compound; space group; system; method; result; measured
BaMg14Ga; Amm2, orthorhombic; Cd_{Mg} center (site 1 of 7), 1 in every 28 substituted; LDA; "cell parameter a 10.14 Å; b-axis lattice constant 6.257 Å; lattice parameter c 11.65 Å; ⟨d⟩ from the doped site to its 12 NNs 3.142 Å; ΔV_atom/V_atom -0.557 %"; -
Ag3Bi; Pm-3m, cubic; -; LDA; cell parameter a 4.236 Å; -
WMoN2; Pmm2; S substituting for N (next to 4 Mo and 2 W), 6.25% S; PBE; "cell parameter a 2.899 Å; b-axis lattice constant 2.898 Å; lattice parameter c 5.038 Å; ⟨d⟩ from the doped site to its 6 NNs 2.346 Å; ΔV_atom/V_atom 2.755 %"; -
TaNb2CN2; Immm, orthorhombic; -; PBEsol; "cell parameter a 3.118 Å; b-axis lattice constant 4.398 Å; lattice parameter c 9.350 Å"; -
alpha-LiSiNO; -; -; PBE; "cell parameter a 5.235 Å; b-axis lattice constant 6.411 Å; lattice parameter c 4.789 Å; theoretical density 2.688 g/cm³; mean nearest-neighbour distance 1.728 Å; minimum nearest-neighbour distance 1.613 Å"; a = 5.199, b = 6.389, c = 4.74 Å (on the paper's own axes)
4H-Ge; P63/mmc; -; PBE; "cell parameter a 4.073 Å; lattice parameter c 13.34 Å"; a = 3.99, c = 13.107 Å (4-layer polytype, powder X-ray diffraction refinement)
AuBr; Fddd, orthorhombic; biaxially strained by +2% in the (110) plane; PBE; "cell parameter a 9.254 Å; b-axis lattice constant 10.14 Å; lattice parameter c 11.05 Å"; -
baddeleyite-type HfO2; -; -; PBEsol; "cell parameter a 5.104 Å; b-axis lattice constant 5.188 Å; lattice parameter c 5.266 Å"; a = 5.116, b = 5.172, c = 5.295 Å (on the paper's own axes)
beta-Ge3N4; -; -; PBEsol; "cell parameter a 8.057 Å; lattice parameter c 3.084 Å"; a = 8.028, c = 3.077 Å (β)
Hf3TiAl2C2; P3m1, trigonal; -; r2SCAN; "cell parameter a 3.215 Å; lattice parameter c 14.18 Å"; -
cubic SrTiO3; Pm-3m; Zr substituting for Ti, 1 in 7; PBEsol; "cell parameter a 3.926 Å; ⟨d⟩ from the doped site to its 6 NNs 2.047 Å; ΔV_atom/V_atom 2.682 %"; -
O1-NiO2; P-3m1, trigonal; -; PBE+D3(BJ); "cell parameter a 2.818 Å; lattice parameter c 4.390 Å; theoretical density 4.987 g/cm³; mean nearest-neighbour distance 1.881 Å; average interlayer distance d 4.390 Å"; -
zinc-blende HgSe; -; Al_{Hg} center, doped with 3.7% aluminum; PBEsol; "cell parameter a 6.128 Å; ⟨d⟩ from the doped site to its 4 NNs 2.447 Å; ΔV_atom/V_atom -0.282 %"; -
tetragonal PbTiO3; P4mm; -; PBEsol; cell parameter a 3.875 Å; a = 3.905, c = 4.156 Å (298 K, diffraction)
Fe2CoNi; P4/mmm, tetragonal; -; LDA; "cell parameter a 2.850 Å; lattice parameter c 5.205 Å; theoretical density 9.009 g/cm³; mean nearest-neighbour distance 2.398 Å; minimum nearest-neighbour distance 2.397 Å"; -
TaO2; I4_1/amd, tetragonal; -; r2SCAN; "cell parameter a 4.017 Å; lattice parameter c 8.769 Å; theoretical density 9.995 g/cm³; mean nearest-neighbour distance 2.009 Å; minimum nearest-neighbour distance 2.009 Å"; TaO2 (tetragonal, P42/mnm): density = 10 g/cm³ (298 K)
rutile CrO2; P42/mnm; Sc substituting for Cr, 1 in 8; PBEsol; "cell parameter a 4.447 Å; lattice parameter c 2.902 Å; ⟨d⟩ from the doped site to its 6 NNs 2.041 Å; ΔV_atom/V_atom 2.847 %"; -
ordered Sr0.5Ca0.5Br2; R-3m, rhombohedral; -; PBE; "cell parameter a 5.191 Å; lattice parameter c 25.19 Å"; -
HfTiGe2Si2; F222, orthorhombic; -; r2SCAN; "cell parameter a 5.008 Å; b-axis lattice constant 8.608 Å; lattice parameter c 8.847 Å"; -
InGaSeTe; R3m; Si substituting for Ga, 11.1% Si; r2SCAN+D3(BJ); "cell parameter a 4.050 Å; lattice parameter c 25.26 Å; ⟨d⟩ from the doped site to its 4 NNs 2.620 Å; ΔV_atom/V_atom -0.392 %"; -
monoclinic GaTe; C2/m, monoclinic; -; PBE+D3(BJ); "cell parameter a 17.11 Å; b-axis lattice constant 4.102 Å; lattice parameter c 10.35 Å; theoretical density 5.549 g/cm³; mean nearest-neighbour distance 2.561 Å; lattice parameter β (conventional cell) 102.9 °"; a = 17.404, b = 4.077, c = 10.456 Å (on the paper's own axes), density = 5.44 g/cm³ (monoclinic)
In3AlAs3Sb; Amm2, orthorhombic; -; r2SCAN; "cell parameter a 4.335 Å; b-axis lattice constant 8.631 Å; lattice parameter c 12.24 Å; theoretical density 5.204 g/cm³; mean nearest-neighbour distance 2.577 Å; average distance d_avg from As to the 4 nearest atoms 2.624 Å"; -
LiMgPdHg; F-43m, cubic; Au_{Hg} center, 1 in every 8 substituted; PBE; "cell parameter a 6.503 Å; ⟨d⟩ from the doped site to its 8 NNs 2.790 Å; ΔV_atom/V_atom -0.775 %"; -
ZrN; I4/mmm, tetragonal; C_{N} center, -0.75% equibiaxial strain parallel to (001), C doping level 6.25%; PBE; "cell parameter a 3.224 Å; lattice parameter c 4.619 Å; ⟨d⟩ from the doped site to its 6 NNs 2.276 Å; ΔV_atom/V_atom 0.235 %"; -
NbMoSSe3; P3m1, trigonal; -; rev-vdW-DF2; "cell parameter a 3.345 Å; lattice parameter c 12.70 Å"; -
CaTaFe4; F-43m; Hf substituting for Ta, 1 in 4; PBEsol; "cell parameter a 6.902 Å; ⟨d⟩ from the doped site to its 16 NNs 2.912 Å; ΔV_atom/V_atom 0.690 %"; -
MgPb7S8; P2/m, monoclinic; Ga_{Pb} center (site 3 of 5), doped with 14.3% gallium; PBEsol; "cell parameter a 7.065 Å; b-axis lattice constant 4.050 Å; lattice parameter c 13.38 Å; ⟨d⟩ from the doped site to its 6 NNs 2.687 Å; ΔV_atom/V_atom -4.567 %"; -
MgB2TiO6; R-3, rhombohedral; Cu_{Mg} center, doped with 25% copper; PBEsol; "cell parameter a 4.653 Å; lattice parameter c 14.48 Å; ⟨d⟩ from the doped site to its 6 NNs 2.107 Å; ΔV_atom/V_atom -0.425 %"; -
InGaTe5; I-4, tetragonal; -; PBEsol; "cell parameter a 7.906 Å; lattice parameter c 7.051 Å; theoretical density 6.198 g/cm³; mean nearest-neighbour distance 2.736 Å; minimum nearest-neighbour distance 2.667 Å"; -
ordered PtGe0.5Si0.5; Pmc2_1, orthorhombic; As_{Ge} center, 1 in every 8 substituted; PBEsol; "cell parameter a 3.671 Å; b-axis lattice constant 6.006 Å; lattice parameter c 5.669 Å; ⟨d⟩ from the doped site to its 8 NNs 2.680 Å; ΔV_atom/V_atom 0.462 %"; -
TiNbAl4; Amm2, orthorhombic; -; PBE; "cell parameter a 3.792 Å; b-axis lattice constant 3.924 Å; lattice parameter c 13.21 Å; theoretical density 4.200 g/cm³; mean nearest-neighbour distance 2.730 Å; minimum nearest-neighbour distance 2.729 Å"; -
GaAlB2N4; R3m; Cd substituting for Ga, 1 in 4; PBEsol; "cell parameter a 2.865 Å; lattice parameter c 28.76 Å; ⟨d⟩ from the doped site to its 4 NNs 2.076 Å; ΔV_atom/V_atom 1.924 %"; -